PET-OMAD-S (machine-learned potential) predicts that Sn3SiGe2C6 (Cm) has a bulk modulus of 153 GPa.
MACE-MPA-0 (machine-learned potential) predicts that Nb2O5 (Pbam) has a bulk modulus of 37 GPa.
PET-OMat-S (machine-learned potential) gives BaSrZnAs2 (P3m1, no. 156) a bulk modulus of 35 GPa.
Experimentally, BaSnO3 (Pm-3m) has a bulk modulus of 178 GPa (cubic perovskite, powder, high-pressure x-ray diffraction). MACE-MPA-0+D3(BJ) (machine-learned potential) gives cubic BaSnO3 a bulk modulus of 140 GPa.